DFT results

When S (R-3) is measured, the volume is 23.56 Å³/atom (183 K, diffraction). With HSE06+D3, we obtain for rhombohedral S (R-3) a volume per atom of 26 A^3/atom.
With PET-OMat-S (machine-learned potential), we obtain for KNa2Au3AsP (No. 8) (Cm order) a volume per atom of 25 A^3/atom.
Calculations on C6H8I4Hg2N2 (No. 2) (at 2 GPa) with r²SCAN+D4 yield a volume per atom of 16 A^3/atom.
With rVV10, we obtain for C4H8N12Se6 (No. 14) a volume per atom of 14 A^3/atom.
Calculations on MnP-type molybdenum monoarsenide with DFT-r2SCAN yield a volume per atom of 16 A^3/atom.
With DFT (LDA), we obtain for MgCdGe (F-43m) a volume per atom of 21 A^3/atom.
Calculations on Zn4SnSiO8 (No. 156) with optPBE-vdW yield a volume per atom of 12 A^3/atom.
Calculations on Hf2NbSi2Ge (No. 65) with DFT-r2SCAN yield a volume per atom of 17 A^3/atom.